Calculated properties

## GaAlN$_{2}$ (P3m1), neutral Al on the Ga site (Al$_\text{Ga}$) (site 1 of 3), 48-atom supercell, elemental reference states
SevenNet-l3i5 (machine-learned potential) results
ΔE$_{f}$: -1.91 eV

## LaIn2N3 (P-3m1), neutral La vacancy, 24-atom cell, from the pure elements
r2SCAN+D4 results
remark: doubtful: it includes the strain energy of another functional's geometry
ΔE$_{f}$: 6.96 eV

## MgScSe$_{2}$I (I-4m2), (100)-oriented surface, d$_{slab}$ = 6.4 Å
rev-vdW-DF2 results
electron affinity (EA): 4.97 eV

## VSnSe3S, sheet
GGA-PBE results
remark: doubtful: the average over energy may be far from the value at the Fermi level itself, and can even change the other way
density of states within about 0.4 eV of the Fermi energy: 0.471 states/eV per atom

## Co$_{4}$GeSi$_{3}$ (R3), Al on the Co site (Al$_\text{Co}$) (next to 6 Co, 1 Ge and 6 Si), 1 of 16 replaced
GGA-PBEsol results
ΔE$_{sub}$: 2.24 eV

## α-Mn$_{3}$O$_{4}$, Zn on the Mn site (Zn$_\text{Mn}$) (site 1 of 2), dopant: Zn, 16.7%
r²SCAN results
remark: not the ground state
net magnetic moment of the simulation cell (spin only): 21 μ_B
largest single-site spin moment (m$_{max}$): 4.416 μ_B

## ZrTiSi$_{2}$ (Pmn2$_{1}$), (100)-oriented surface, d$_{slab}$ = 3.7 Å
PET-OMat-S (machine-learned potential) results
surface energy σ: 1.85 J/m2

## Si$_{7}$C$_{4}$Ge$_{3}$ (Imm2), N on the C site (N$_\text{C}$) (site 1 of 2), dopant: N, 12.5%
GGA-PBE results
density of states within about 0.4 eV of the Fermi energy: 0.143 states/eV per atom

## CoFe (R-3m), (11-20)-oriented surface, d$_{slab}$ = 8.9 Å
r²SCAN results
density of states within about 0.2 eV of the Fermi energy: 0.900 states/eV per atom
spin polarisation of the electronic states near the Fermi level: -67.40 %
largest single-site spin moment (m$_{max}$): 3.201 μ_B

## WMoSi$_{4}$ (Pmmn), (010)-oriented surface, d$_{slab}$ = 3.9 Å
PET-OMat-S (machine-learned potential) results
surface energy σ: 2.23 J/m2

## Mn (Fm-3m), Co substituting for Mn, 1 in 27
r²SCAN results
remark: doubtful
density of states within about 0.4 eV of the Fermi energy: 1.355 states/eV per atom

## CoNiAl$_{2}$ (P2$_{1}$), (100)-oriented surface, d$_{slab}$ = 13.7 Å
r²SCAN results
remark: doubtful: it includes the strain energy of another functional's geometry
surface energy σ: 2.00 J/m2

## ZrPtSi2 (Pmn21), Zn substituting for Pt, 1 in 8
r²SCAN results
density of states within about 0.4 eV of the Fermi energy: 0.322 states/eV per atom

## WMo (Cmmm), (010) surface, 9.0 Å film
GGA-PBE results
electron work function: 4.76 eV

## Pb2FeTaO6 (P4/mmm)
AM05 results
remark: not the ground state
density of states within about 0.4 eV of the Fermi energy: 0.269 states/eV per atom
spin polarisation of the electronic states near the Fermi level: -42.86 %
largest single-site spin moment (m$_{max}$): 3.201 μ_B
measured: Pb2FeTaO6 (alloy, R3m): ordered moment 3.08 μB (for Fe, 10 K, neutron powder diffraction)

## TlInClBr (P4mm)
MACE-MPA-0 (machine-learned potential) results
average volume per atom: 32.7 Å³ per atom

## BiBr$_{3}$ (P-31m), sheet, layer count 2
vdW-DF-cx results
conduction-band effective mass: 0.47 m_e

## stishovite (SiO2) (P42/mnm), (110) surface, 11.9 Å film
HSE06@PBE results
electron affinity (EA): 3.35 eV
measured: SiO2 (amorphous): electron affinity 0.9 eV (300 K, approximate)

## Ge3SSeTe(11-20) surface (No. 156), thickness t = 9.9 Å
WC results
remark: doubtful: it includes the strain energy of another functional's geometry
surface energy σ: 0.46 J/m2

## WMoN$_{2}$ (Pmm2), Nb on the Mo site (Nb$_\text{Mo}$), 1 of 8 replaced
MACE-MPA-0 (machine-learned potential) results
ΔE$_{sub}$: -1.15 eV

## MoW$_{3}$Ge$_{4}$Si$_{4}$ (I4mm), In on the Si site (In$_\text{Si}$) (next to 5 Ge, 1 Mo and 4 W), dopant: In, 25%
GGA-PBE results
density of states within about 0.4 eV of the Fermi energy: 0.281 states/eV per atom

## SnSiO$_{4}$ (P2), vanadium on the Sn site (site 2 of 2), 1 of 6 replaced
GGA-PBE results
net magnetic moment of the simulation cell (spin only): 0.927 μ_B
largest single-site spin moment (m$_{max}$): 0.682 μ_B

## Nb$_{3}$MoCo$_{8}$ (P-4m2)
MACE-MPA-0 (machine-learned potential) results
heat of formation: -0.11 eV atom⁻¹

## HfZrMo$_{4}$ (F-43m), W on the Mo site (W$_\text{Mo}$), dopant: W, 6.25%
GGA-PBEsol results
a-axis length: 7.513 Å
average of the 6 shortest interatomic distances from the doping site: 2.664 Å
lattice volume change on a per-atom basis: -0.020 %

## wulfenite (PbMoO$_{4}$) (I4$_{1}$/a), neutral vacancy on the Pb sublattice (V$_\text{Pb}$), 24-atom supercell
r²SCAN results
average outward breathing displacement of the defect's nearest neighbours: 0.233 Å
largest displacement magnitude among host-lattice atoms: 0.672 Å

## GaTe (I4/mcm)
PET-MAD-S 1.6 (machine-learned potential) results
heat of formation: -0.26 eV atom⁻¹
measured: GaTe (C2/m): formation enthalpy -78 kJ/mol, or -0.40421 eV/atom (298 K, calorimetry)

## NbN, (11-20) film, about 9 Å thick, with In for the outermost Nb
GGA-PBE results
average distance from each atom to its closest neighbor: 2.144 Å
vertical height h between the lowest and highest atoms: 8.761 Å
nearest-neighbour distance from a substitution site to the rest of the slab: 2.360 Å

## NbMoO4, sheet
GGA-PBEsol results
electron work function: 7.39 eV

## Al2GaInP4 (P1, triclinic)
DFT-LDA results
computed band-gap energy: 1.20 eV

## rutile SnO2 (P42/mnm), (110) surface, 10.1 Å film
HSE06@PBE results
computed E$_{g}$^dir: 2.243 eV
measured: bulk SnO2 (P42/mnm): band gap 3.5 eV (approximate)

## epsilon-Ag$_{3}$Sn (Pmmn), (100)-oriented surface, d$_{slab}$ = 9.5 Å
GGA-PBEsol results
surface energy σ: 0.75 J/m2

## Nb2VSn (Ama2)
PET-OMat-S (machine-learned potential) results
average volume per atom: 17.9 Å³ per atom